Calculated properties

Crystal	Space group	System	experimental value	Method	Remark	Result
Nd3Pt2	R-3	-	-	DFT-r2SCAN	-	T_c (μ* = 0.10, no 4f moments) 3.7 K; T_c (μ* = 0.16, no 4f moments) 2.1 K
Hf2ZrPt4Sb4	I-42m	-	-	r2SCAN with spin–orbit coupling	The undoped crystal's own electrons and holes change the coefficient by 10 μV/K or more up to 10¹⁸ per cm³ at 900 K, and the second set's often at heavier doping and lower temperature too. Those values hang on the gap, and on giving electrons and holes the same relaxation time. HSE06 gives these bands a gap of 1.33 eV	600 K intrinsic carrier concentration 1.7e+15 cm⁻³; 900 K intrinsic carrier concentration 1.7e+17 cm⁻³
ZnBeS2	Pmn21	at 600 kelvin	-	DFT-r2SCAN	-	100 × F_cubic/F_harmonic at classical thermal displacements 24; four-phonon scattering as a percentage of all scattering of heat-carrying phonons 12; Wigner coherence term as a percentage of total κ_L 2
AgCd2AlTe4	I-42m	-	-	r2SCAN with spin–orbit coupling	-	S (undoped, τ ∝ 1/DOS, 900 K) -697 μV K⁻¹
SrNiSi2O6	C2/c	at 600 kelvin	-	r2SCAN+U	-	median mean free path of heat-carrying phonons 9.6 nm; median velocity of the phonons responsible for heat conduction 3.3 km s⁻¹; median lifetime of heat-carrying phonons 2.8 ps
YNi2Si2	I4/mmm	-	-	DFT-r2SCAN	-	plasma frequency along the a axis 4.6 eV; Drude plasma energy ħω_p in the c direction 5.9 eV
potassium tetrafluoroargentate(III)	I4/mcm	-	-	DFT-r2SCAN	-	constant-volume specific heat capacity at 298 K 0.580 J/(g K)
ZnSc2GeO6	R3	at 600 kelvin	-	DFT-r2SCAN	-	median mean free path of heat-carrying phonons 17 nm; median velocity of the phonons responsible for heat conduction 3.5 km s⁻¹; median lifetime of heat-carrying phonons 4.0 ps
LiMnO(AsO4)	P-1	at 300 kelvin	-	r2SCAN+U	-	ω at 50% κ_ph accumulation 84 cm-1; ω at 90% κ_ph accumulation 274 cm-1
ordered Mg0.5Zn0.5Te	P3m1	-	-	r2SCAN+rVV10	-	square root of the per-axis mean-square displacement (MSD) of Mg at 298 K 0.137 angstrom; square root of the per-axis mean-square displacement (MSD) of Zn at 298 K 0.133 angstrom; square root of the per-axis mean-square displacement (MSD) of Te at 298 K 0.119 angstrom
ilmenite-type MgGeO3	R-3	at 300 K	-	DFT-r2SCAN	-	κ_lat (a axis) 18 W/mK; LTC along the b-axis 18 W/mK; κ_ph ∥ c 14 W/mK
HgInAsSe	R3m	p-type transport	-	r2SCAN with spin–orbit coupling	The undoped crystal's own electrons and holes change the coefficient by 10 μV/K or more up to 10¹⁹ per cm³ at 300 K, up to 10¹⁹ at 600 K and up to 10²⁰ at 900 K, and the second set's often at heavier doping and lower temperature too. Those values, of which some even have their sign reversed, hang on the gap, and on giving electrons and holes the same relaxation time. r2SCAN can close a real gap	Seebeck coefficient at 900 K and a carrier concentration of 1e+18 cm⁻³ -47 μV K⁻¹; Seebeck coefficient at 900 K and a carrier concentration of 1e+19 cm⁻³ 11 μV K⁻¹; Seebeck coefficient at 900 K and a carrier concentration of 1e+20 cm⁻³ 210 μV K⁻¹; Seebeck coefficient at 900 K and a carrier concentration of 1e+21 cm⁻³ 112 μV K⁻¹
schafarzikite-type MnSb2O4	-	-	highest zone-centre phonon 670 cm⁻¹ (Raman)	r2SCAN+U	without LO-TO splitting	highest optical phonon frequency at Γ 722 cm-1
Sr3Ca3TiS8	R-3m	at 600 K	-	r2SCAN+rVV10	-	100 × F_cubic/F_harmonic at classical thermal displacements 25; four-phonon scattering as a percentage of all scattering of heat-carrying phonons 8; Wigner coherence term as a percentage of total κ_L 15
tungsten trioxide	Pbcm	-	-	r2SCAN with spin–orbit coupling	-	S_undoped(900 K) -573 μV K⁻¹
CuInTe2	Pmn21	at 300 K	-	r2SCAN+rVV10	-	phonon thermal conductivity in the a direction inside one 100 nm grain 3.1 W/mK; single-grain lattice thermal conductivity κ_l (b axis, 100 nm grain) 2.5 W/mK; intragranular κ_lat along the c axis (grain size 100 nm) 2.4 W/mK